Calculated properties

## Sr6ZrO8 in No. 225, under uniaxial strain of +3% in the [111] direction
DFT (PBEsol) results
remark: without LO-TO splitting
highest zone-center phonon frequency: 559 cm-1

## anhydrite (CaSO4) in Cmcm
DFT (PBEsol) results
remark: without LO-TO splitting
highest zone-center phonon frequency: 1126 cm-1
measured: highest zone-centre phonon 1160 cm⁻¹ (Raman)

## In2GaP3 in P3m1
r2SCAN meta-GGA results
remark: without LO-TO splitting
highest zone-center phonon frequency: 373 cm-1

## Mn3FeNi2 in No. 123, (110) in-plane biaxial strain of +3%
DFT (PBEsol) results
remark: without LO-TO splitting
highest zone-center phonon frequency: 275 cm-1

## InB4P5 in No. 160
DFT (PBEsol) results
remark: without LO-TO splitting
highest zone-center phonon frequency: 799 cm-1

## ramsdellite-type TiO2, +2.4% (100) biaxial strain, out-of-plane dimension fixed
DFT (PBEsol) results
remark: without LO-TO splitting
highest zone-center phonon frequency: 802 cm-1
measured: unstrained TiO2 (rutile, P42/mnm): highest zone-centre phonon 826 cm⁻¹ (B2g, highest Raman-active mode)

## Al4P2AsSb in R3m
DFT (PBEsol) results
remark: without LO-TO splitting
highest zone-center phonon frequency: 429 cm-1

## TaNbAs4 in No. 8, uniaxial strain ∥ [001]: +3%, transverse dimensions constant
DFT (PBEsol) results
remark: without LO-TO splitting
highest zone-center phonon frequency: 272 cm-1

## Nb2CuCS2 in No. 156, under 2.5 GPa
DFT (PBEsol) results
remark: without LO-TO splitting
highest zone-center phonon frequency: 654 cm-1

## Zn2SnGeAs4 in No. 82
SevenNet-l3i5 (machine-learned potential) results
remark: without LO-TO splitting
highest zone-center phonon frequency: 223 cm-1

## IrO2 in No. 136, strained +2.25% in shear between [100] and [001]
r2SCAN meta-GGA results
remark: without LO-TO splitting
highest zone-center phonon frequency: 755 cm-1
measured: unstrained IrO2 (rutile, P42/mnm): highest zone-centre phonon 752 cm⁻¹ (A1g, highest of Raman-active modes only, Raman scattering)

## SrFeIrP2 in No. 119
MACE-MPA-0 (machine-learned potential) results
remark: without LO-TO splitting
highest zone-center phonon frequency: 332 cm-1

## B4P2BiSb in No. 115
optB86b-vdW results
remark: without LO-TO splitting
highest zone-center phonon frequency: 689 cm-1

## Mg2YSi2 in P4/mmm
HSE06 hybrid DFT results
remark: without LO-TO splitting
highest zone-center phonon frequency: 486 cm-1

## GaSbSe4 in P-42c, on the lattice of GaPSe4
PET-OMat-S+D3(BJ) (machine-learned potential) results
remark: doubtful: it relaxed to a cell whose proportions differ from the given one's by over 8%; without LO-TO splitting
highest zone-center phonon frequency: 299 cm-1

## YAu2Si2 in No. 139
DFT (PBEsol) results
remark: without LO-TO splitting
highest zone-center phonon frequency: 489 cm-1

## Ga3PAsSb in P3m1, on the lattice of In3PAsSb
DFT (PBEsol) results
remark: without LO-TO splitting
highest zone-center phonon frequency: 280 cm-1

## LaPtAs in No. 109
r2SCAN meta-GGA results
remark: without LO-TO splitting
highest zone-center phonon frequency: 228 cm-1

## Mg2CuGaSe4 in I-42m, +0.8% uniaxial strain along [110]
DFT (PBEsol) results
remark: without LO-TO splitting
highest zone-center phonon frequency: 299 cm-1

## CuCo5 in No. 189
EAM (force field) results
remark: without LO-TO splitting
highest zone-center phonon frequency: 314 cm-1

## Sc2RuZn2 in No. 139
PET-OMat-S (machine-learned potential) results
remark: without LO-TO splitting
highest zone-center phonon frequency: 311 cm-1

## C40 TaSi2 in P6422
HSE06 hybrid DFT results
remark: without LO-TO splitting
highest zone-center phonon frequency: 422 cm-1

## BaPdInZn2 in No. 107
HSE06 hybrid DFT results
remark: without LO-TO splitting
highest zone-center phonon frequency: 155 cm-1

## AlB2N2P in No. 119
PET-OMat-S (machine-learned potential) results
remark: without LO-TO splitting
highest zone-center phonon frequency: 912 cm-1